Formula & Symmetry & Case & Functional & Remark & Result & experiment \\
\hline
rhombohedral CsTaF$_6$ & R$\bar{3}$m, #166 & - & PBEsol & - & calculated E$_g$ 6.4 eV & - \\
trigonal KNiGaF$_6$ & P312, #149 & - & PBEsol & - & total magnetic moment per atom 0.2 μB/atom & - \\
cubic LaScO$_3$ & - & - & revTPSS & - & cell volume per atom 13 Å³/atom & LaScO3 (Pnma): volume = 13.31 Å³/atom (diffraction) \\
Al2Se3 & I41md & - & WC & - & cell volume per atom 28 Å³/atom & Al2Se3 (Cc): volume = 24.63 Å³/atom (diffraction) \\
tetragonal In$_2$GaP$_2$As & I4mm, #107 & - & PBEsol+D3 & - & density of states within about 0.2 eV of the Fermi energy 0.526 states/eV per atom & - \\
tetragonal Ag$_8$Ni & I4/mmm, #139 & +3% biaxial strain in the (001) plane & HSE12 & - & cell volume per atom 17 Å³/atom & - \\
monoclinic Ga$_5$Al$_3$P$_6$As$_2$ & Cm, #8 & - & B1WC & - & calculated E$_g$ 2.2 eV & - \\
Na2TlNbO4 & I-42m & -1% biaxial strain in the (110) plane & HSE06 & - & calculated E$_g$ 4.6 eV & - \\
hexagonal HfZrN$_2$ & P$\bar{6}$m2, #187 & started as P3m1 & r2SCAN & - & ΔE$_f$ -2.0 eV atom⁻¹ & - \\
rhombohedral PuGa & R$\bar{3}$m, #166 & - & PBEsol & not the ground state; without LO-TO splitting & highest-frequency Γ mode without LO–TO splitting 179 cm-1 & - \\
orthorhombic CaAu$_5$Si$_2$ & Immm, #71 & -1% uniaxial strain along [010] & PBEsol & - & density of states within about 0.2 eV of the Fermi energy 0.319 states/eV per atom; strain energy 0.887 meV/atom; uniaxial normal stress (compression negative) -1.542 GPa & - \\
orthorhombic MgIr$_2$Se$_6$ & Cmmm, #65 & - & MS1 & - & density of states within about 0.4 eV of the Fermi energy 0.785 states/eV per atom & - \\